DFT results

[PBE+D3(BJ)] WSSe, ultrathin sheet, bilayer, one layer rotated by 180°, S directly above Se (remark: doubtful): electron affinity = 3.26 eV
[MACE-MPA-0+D3(BJ) (machine-learned potential)] MoSTe, ultrathin sheet: ΔHf = -0.46 eV/atom
[DFT (LDA)] In2Te3, ultrathin sheet, bilayer, 0° twist, Te atop Te: E_vac − EF = 5.49 eV
[DFT (LDA)] CuSrBaO2Br in R3m, 1/1 SL (remark: doubtful): harmonic average of the effective mass of holes over crystal directions = 6.781 m₀
[rSCAN] IrNi in P4/mmm, 1/1 SL: c-axis resistivity scaling figure of merit (ρ0λ) = 5.454 10⁻¹⁶ Ω m²
[RPBE] WS2, sheet, two layers, turned 180°, S over W: calculated Eg = 1.49 eV
[DFT (PBEsol)] Sn2WZrS8 in C2/m (remark: doubtful: it includes the strain energy of another functional's geometry): ΔHf = -0.68 eV/atom
[DFT (r2SCAN)] PtSe2, ultrathin sheet, two stacked monolayers, same orientation, selenium above deeper-lying selenium: electron affinity = 4.69 eV
[DFT (PBE)] Hg2Cd2SeSTe2 in Pmm2, 2/2 SL (remark: doubtful: it includes the strain energy of another functional's geometry): ΔHf = -0.34 eV/atom
[DFT (PBEsol)] Pb4Pd in Ccce: N(E) within ~0.4 eV of EF = 0.497 states/eV per atom
[DFT (PBE)] FeBr2, ultrathin sheet: E_vac − EF = 5.10 eV
[LAK] Sn in Fm-3m: volume = 29.8 Å³/atom [experiment: Sn (I41/amd): volume 27.06 Å³/atom (298 K, diffraction)]
[PBE+D3(BJ)] ZrSSe, ultrathin sheet, parallel bilayer, Se-on-Zr stacking: bilayer E_bind per unit area = 0.359 J/m²
[DFT (PBE)] Ge2TeS3 in C2: volume = 28.7 Å³/atom
[DFT (PBE)] Cu3NiIr2Co2 in P2, 1/1 SL: volume = 12.4 Å³/atom
[PET-MAD-S 1.6 (machine-learned potential)] Hg2CdZnS4 in Pm, 1/1 SL: bulk modulus B0 = 60 GPa